N3SeS4Cl5 (P21/c): calculated and measured properties

### Volume
| source | value | notes |
|---|---|---|
| experiment | 23.00 Å³/atom | diffraction |
| r2SCAN+rVV10 | 22.45 Å³/atom | calculated |